DFT results

MgZn3O4 [P3m1] | MACE-MPA-0+D3(BJ) (machine-learned potential) | volume 12 Å³ per atom
CdSe, (110) film, about 9 Å thick, with Te for the outermost Se | HSE06@PBE | ionization energy 5.7 eV
Al3As4In2Sb [P1], neutral Al vacancy (site 1 of 3), supercell size: 30 atoms | DFT (PBE) (remark: doubtful) | calculated E_gap (HOMO-LUMO) 0.000 eV
Cd2HgS2Te [P3m1], neutral Te-on-Hg antisite, supercell size: 24 atoms | HSE06 hybrid DFT | calculated widest DOS gap near the Fermi level EF 0.554 eV | calculated E_gap (HOMO-LUMO) 0.554 eV
ordered Al0.25In0.75P [P-43m], neutral Al-on-In antisite, supercell size: 32 atoms | DFT (PBEsol) | calculated widest DOS gap near the Fermi level EF 1.233 eV | calculated E_gap (HOMO-LUMO) 1.233 eV; vs observed: Al0.25In0.75P (alloy, P63mc): band gap = 2.05 eV (nanostructure, 300 K, cathodoluminescence)
Cd4TeSSe2 [Cm] | MACE-MPA-0+D3(BJ) (machine-learned potential) | volume 29 Å³ per atom
Sc2SeTe2, ultrathin sheet | DFT (PBEsol) (remark: doubtful) | ionization energy 5.3 eV
Co3AlFe2 [P-3m1] | DFT (PBEsol) | N(E) within ~0.4 eV of EF 0.490 states/eV per atom | spin polarization around the Fermi energy -20.33 % | largest local magnetic moment (spin contribution) 2.800 μB
InAlP2 [R3m] | HSEsol | calculated widest DOS gap near the Fermi level EF 1.783 eV | calculated E_gap (HOMO-LUMO) 1.783 eV; vs observed: In0.5Al0.5P (zincblende random alloy, F-43m): smallest direct gap = 2.6 eV (film, low-temperature optical absorption)
C2TaV [R-3m], Hf-on-Ta substitution, 25% Hf doping | revPBE | N(E) within ~0.4 eV of EF 0.434 states/eV per atom
breithauptite (nickel monoantimonide), (11-20) facet, 3.9 Å slab | DFT (PBEsol) | mean nearest-neighbor separation 2.472 Å | film thickness (nucleus to nucleus) 2.547 Å | closest atom–atom distance 2.472 Å
LaO6ScY2 [R3] | HSE06 hybrid DFT | calculated bandgap 5.9 eV
AgCa(100) surface [Cmcm], 6.1 Å slab | vdW-DF-C09 | calculated bandgap 0.0 eV
Cd3S2Te [P3m1], As substituting for Te, under -3% of biaxial strain in the (0001) plane (on the ordered crystal's own axes), 1 in 4 | DFT-LDA (remark: doubtful: the moment doesn't fit the electron count, so bands are partly filled on this k-mesh) | net μ_spin per cell 0.657 μB | largest local magnetic moment (spin contribution) 0.125 μB
As2FeRbZr(100) surface [I-4m2], 4.2 Å slab | DFT (PBEsol) | mean nearest-neighbor separation 2.635 Å | closest atom–atom distance 2.362 Å
In3Al2PAs4 [Cm], Ga substituting for Al (site 2 of 2), 1 in 6 | DFT (PBEsol) | calculated widest DOS gap near the Fermi level EF 0.326 eV | calculated E_gap (HOMO-LUMO) 0.326 eV
ordered Sc0.8In0.2N [Immm] | DFT (PBEsol) | calculated bandgap 0.5 eV
InO3Sc(100) surface [C2/m], 5.7 Å slab | DFT-LDA | calculated minimum vertical band gap 1.936 eV
Al4C5Zr2 [R-3m], neutral C vacancy (next to 3 Al and 3 Zr), supercell size: 44 atoms | DFT (PBEsol) | N(E) within ~0.4 eV of EF 0.163 states/eV per atom
AlBiInSb [Pmm2] | PBE+D3(BJ) | volume 27 Å³ per atom
rhombohedral lanthanum aluminum oxide [R-3c], N-on-O substitution, 16.7% N doping | r2SCAN+D4 | net μ_spin per cell 1 μB | largest local magnetic moment (spin contribution) 0.551 μB
CaF2 [Pnma], (010) surface, 7.3 Å film | PBE+D3(BJ) (remark: doubtful: it includes the strain energy of another functional's geometry) | surface energy σ 0.7 J/m2; vs observed: CaF2 (phase not stated): surface energy = 0.45 J/m² (78 K)
ordered Au2As0.5P2.5 [Cm] | r2SCAN meta-GGA | formation energy per atom -0.2 eV atom⁻¹
WSeTe [P-3m1] | rev-vdW-DF2 | volume 23 Å³ per atom